Computed values

Crystal & Space group & Method & Remark & Result & measured \\
\hline
ThV6Sn6 & P6/mmm, no. 191 & r²SCAN+rVV10 & - & calculated density 8.56 g cm⁻³; E_hull (compound itself excluded from the hull) 28 meV atom⁻¹; E_coh 4.62 eV atom⁻¹; Fermi-level density of states 0.47 per eV per atom & - \\
cobalt monoboride (CoB) & I41/amd, no. 141 & r²SCAN & the magnetic order is undecided & maximum local magnetic moment 0.34 μB; spontaneous magnetization 0.23 T; absolute DOS spin polarization at E_F 26 %; min(E_non-FM) − E_FM 2 meV per magnetic atom & - \\
Rb3K2I5 & C2/m, no. 12 & r²SCAN+rVV10 & - & V/N 51.8 Å³/atom & - \\
hexagonal Cs2NaGaF6 & - & r²SCAN & - & calculated band gap E_g 7.30 eV & - \\
ZnBe3Se4 & I-42m, no. 121 & r²SCANh & - & magnetization M 0.00 μ_B/atom & - \\
MnAlSi & P4/nmm, no. 129 & r²SCAN & - & V/N 13.9 Å³/atom & - \\
Ti2NiBeP2 & Pmn21, no. 31 & r²SCAN & - & V/N 12.1 Å³/atom & - \\
Ag5Zn2Fe3O10 & C2 & r²SCAN & the magnetic order is undecided & maximum local magnetic moment 3.80 μB; spontaneous magnetization 0.14 T; absolute DOS spin polarization at E_F 56 %; min(E_non-FM) − E_FM -39 meV per magnetic atom & - \\
CuMnO2 & C2/m, no. 12 & r²SCAN+rVV10 & - & calculated min. direct gap 1.06 eV & - \\
NbSe2Br2 & P-1, no. 2 & HSE06+D3 & - & E_f -0.86 eV atom⁻¹ & - \\
strontium selenite (SrSeO3) & Pnma, no. 62 & PBE & - & V/N 17.3 Å³/atom & SrSeO3 (P21/m): volume = 15.29 Å³/atom (295 K, diffraction) \\
ZrV2H4 & I41/a, no. 88 & PBE & - & V/N 8.4 Å³/atom & - \\